{"formula": "CSiO4", "sg": "F-43m", "xc": "SevenNet-0+D3(BJ) (machine-learned potential)", "polycrystalline shear modulus in the Voigt-Reuss-Hill approximation [GPa]": 66.26, "Young's modulus E in the Hill approximation [GPa]": 178.8, "elastic stiffness coefficient c11 [GPa]": 248.8, "elastic stiffness coefficient c12 [GPa]": 172.2, "elastic stiffness coefficient c44 [GPa]": 95.61, "ν (Hill average)": 0.349}
{"formula": "cubic perovskite calcium titanate", "case": "+2% (001) biaxial strain", "lab value": "unstrained CaTiO3 (orthorhombic perovskite, Pnma): smallest direct gap 3.5 eV (Gamma-Gamma, approximate)", "xc": "GW (G0W0 from PBE)", "theoretical minimum vertical band gap [eV]": 3.655}
{"formula": "Hf2GeSiO8", "sg": "Cmm2", "xc": "PBE", "directional harmonic mean hole mass ⟨1/mh*⟩⁻¹ [m₀]": 2.111}
{"formula": "diamond cubic tin", "case": "at p = 2 GPa", "xc": "r2SCAN", "D(E) averaged from about 0.2 eV below to about 0.2 eV above EF [states/eV per atom]": 0.020}
{"formula": "VSeTe", "sg": "P-6m2", "xc": "PBE+D3(BJ)", "D_calc [g/cm³]": 6.687, "⟨dNN⟩ [Å]": 2.584, "lattice constant a [Å]": 3.402, "unit cell dimension c [Å]": 12.76, "V-site bond length averaged over the 6 nearest neighbours [Å]": 2.584}
{"formula": "YSc5N6", "sg": "P4/mmm", "xc": "r2SCAN", "lowest zone-centre optic mode frequency (negative when imaginary) [cm-1]": 121.1}
{"formula": "full-Heusler AlFe2Nb", "case": "-1.5% (001) biaxial strain", "xc": "PBE", "volume per atom [Å3/atom]": 12.6}
{"formula": "Hg4SnGeSe8", "sg": "C2", "case": "+2.4% uniaxial strain along [010]", "xc": "PBE", "theoretical VBM–CBM gap [eV]": 0.33}
{"formula": "NaPbI3", "sg": "Pm-3m", "xc": "r2SCAN", "E_form [eV atom⁻¹]": -0.96}
{"formula": "Ta3Ca2NaO10", "sg": "P4/mmm", "xc": "PBE", "lattice constant a [Å]": 3.920, "unit cell dimension c [Å]": 15.10, "D_calc [g/cm³]": 5.771, "⟨dNN⟩ [Å]": 2.073}
{"formula": "hcp lanthanum", "case": "+2.4% strain applied along the [11-20] axis", "lab value": "unstrained La (Fm-3m): volume 37.03 Å³/atom (diffraction)", "xc": "BLYP", "volume per atom [Å3/atom]": 41.0}
{"formula": "NiCoRuSi6", "sg": "I4mm", "xc": "PBEsol", "remark": "doubtful: it includes the strain energy of another functional's geometry", "E_form [eV atom⁻¹]": -0.46}
{"formula": "rutile magnesium fluoride", "sg": "P4_2/mnm", "xc": "GLLB-SC", "directional harmonic mean hole mass ⟨1/mh*⟩⁻¹ [m₀]": 1.209}
{"formula": "HfTa4C5", "sg": "C2/m", "case": "-0.8% uniaxial strain along [010]", "xc": "PBEsol", "maximum first-shell Hf–neighbour separation r_max [Å]": 2.260, "mean strain normal to the load axis [%]": 0.191}
{"formula": "1T-SnSSe", "case": "+2.4% (0001) biaxial strain", "xc": "HSE06@PBE", "theoretical minimum vertical band gap [eV]": 1.317}
{"formula": "Hf3TiSSe7", "case": "sheet, +1% biaxial strain in its plane", "xc": "LDA", "VBM depth below vacuum [eV]": 5.69}
{"formula": "AlIn3O6", "sg": "Cm", "xc": "HSE06", "theoretical VBM–CBM gap [eV]": 3.29}
{"formula": "ZrHfSe4", "sg": "I-4m2", "xc": "HSE06@PBE", "theoretical minimum vertical band gap [eV]": 1.231}
{"formula": "Ni3CoFe2B6", "sg": "Amm2", "xc": "LDA", "total magnetic moment per atom [μB per atom]": 0.14}
{"formula": "Ni3Pt3FeCr", "sg": "P-4m2", "xc": "MACE-MPA-0 (machine-learned potential)", "polycrystalline shear modulus in the Voigt-Reuss-Hill approximation [GPa]": 92.12, "Young's modulus E in the Hill approximation [GPa]": 241.6, "elastic stiffness coefficient c11 [GPa]": 284.6, "elastic stiffness coefficient c12 [GPa]": 173.3, "elastic stiffness coefficient c13 [GPa]": 169.3, "elastic stiffness coefficient c33 [GPa]": 326.9}
{"formula": "cesium thallium trichloride (CsTlCl3)", "sg": "Fm-3m", "xc": "rSCAN", "volume per atom [Å3/atom]": 34.6}
{"formula": "IrMoO5", "sg": "Amm2", "case": "+1.6% biaxial strain in the (001) plane, other dimensions held", "xc": "PBE", "remark": "doubtful", "D(E) averaged from about 0.2 eV below to about 0.2 eV above EF [states/eV per atom]": 0.295}
{"formula": "In2GaAlSb4", "sg": "Pmm2", "case": "+3% uniaxial strain along [010]", "xc": "PBEsol", "volume per atom [Å3/atom]": 32.1}
{"formula": "PbSiC2", "sg": "P6_3mc", "xc": "PBE", "D_calc [g/cm³]": 7.507, "⟨dNN⟩ [Å]": 1.984, "lattice constant a [Å]": 3.416, "unit cell dimension c [Å]": 11.35, "Pb-site bond length averaged over the 4 nearest neighbours [Å]": 2.225}